Computed values

When BaSrSn2N4 (I-4) (-0.5% uniaxial strain along [110]) is calculated with PBEsol, the average volume per atom is 17.5 Å³/atom. When CsKAsH (P3m1) is calculated with r2SCAN, the average volume per atom is 33.5 Å³/atom. We ran SG4 on Pb₂AuI₇ (P1̄) and found that its average volume per atom is 38.2 Å³/atom. When FrK₂F₃ (P3̄m1) (uniaxially strained by -1.2% along [0001]) is calculated with PBEsol, the average volume per atom is 21.6 Å³/atom. We ran SevenNet-l3i5 (machine-learned potential) on Sb₂Al₂N₃P (P3m1) (remark: doubtful: it relaxed to a cell whose proportions differ from the given one's by over 8%) and found that its average volume per atom is 15.2 Å³/atom. When Pd2NiSn (Fm-3m) is calculated with r2SCAN, the average volume per atom is 15.1 Å³/atom. We ran SevenNet-0+D3(BJ) (machine-learned potential) on KCdSbCl₆ (P312) and found that its average volume per atom is 30.1 Å³/atom. When Ti₂NbV₃N₆ (R3) is calculated with r2SCAN+SOC, the average volume per atom is 9.4 Å³/atom. We ran PBEsol on TiAgGa (Amm2) and found that its average volume per atom is 16.0 Å³/atom. We ran r2SCAN on Pd₂AuZn₃ (P4/mmm) (under 5 GPa) and found that its average volume per atom is 14.1 Å³/atom. We ran PBEsol on Ca2Rh3Pd (R-3m) and found that its average volume per atom is 17.5 Å³/atom. We ran OFR2 on MgY₂ScC (P4/mmm) and found that its average volume per atom is 22.6 Å³/atom. When Ag4Al (Immm) is calculated with r2SCAN, the average volume per atom is 16.8 Å³/atom. When CsY₂TlS₄ (P6̄m2) is calculated with SCAN (remark: doubtful: the cell isn't fully relaxed), the average volume per atom is 27.5 Å³/atom. We ran r2SCAN on elpasolite K₂NaInF₆ and found that its average volume per atom is 15.6 Å³/atom. We ran HSE06 on CaAg₄P₂ (Cmmm) (under 10 GPa) and found that its average volume per atom is 16.8 Å³/atom. When YSc2InN4 (Cmmm) (-0.5% biaxial strain in the (001) plane) is calculated with HSE06, the average volume per atom is 12.4 Å³/atom. When Lu2ScSn3O6 (C2/m) is calculated with r2SCAN, the average volume per atom is 16.0 Å³/atom. We ran r2SCAN+D4 on fcc gold (uniaxially strained by -0.75% along [111]) (remark: doubtful: the k-mesh, or the interpolation on it, may be too coarse) and found that its average volume per atom is 17.4 Å³/atom. Experimentally, unstrained Au (Fm-3m) has a volume of 16.96 Å³/atom (diffraction). When Nb₆Cu₃Ag (Amm2) is calculated with PET-OMat-S (machine-learned potential), the average volume per atom is 16.6 Å³/atom. When Mg₂Au₂Al (C2/m) is calculated with EAM (force field) (remark: doubtful: it relaxed to a cell whose proportions differ from the given one's by over 8%), the average volume per atom is 20.4 Å³/atom. When Al₆NP₅ (P3m1) is calculated with PBEsol, the average volume per atom is 18.7 Å³/atom. When IrSnSe (P2₁/c) is calculated with r2SCAN, the average volume per atom is 20.4 Å³/atom. When Ge4SSe2Te (P2/m) is calculated with PBEsol, the average volume per atom is 22.0 Å³/atom.